First-principles data

DFT (LDA) predicts that Ba2YNbO6 (Fm-3m) has a volume per atom of 14.5 Å³/atom. In the lab, it shows a volume of 14.99 Å³/atom (diffraction).

DFT (LDA) gives rocksalt protactinium monocarbide a volume per atom of 15.6 Å³/atom.

LAK gives hexagonal close-packed osmium (at p = 5 GPa) a volume per atom of 14.1 Å³/atom. In experiments on Os (P63/mmc) at ambient pressure, the volume is 13.99 Å³/atom (diffraction).

MEAM (force field) gives intermetallic NiFe (R$\bar{3}$m) a volume per atom of 11.5 Å³/atom. Experimentally, NiFe (P4/mmm) has a volume of 11.49 Å³/atom (diffraction).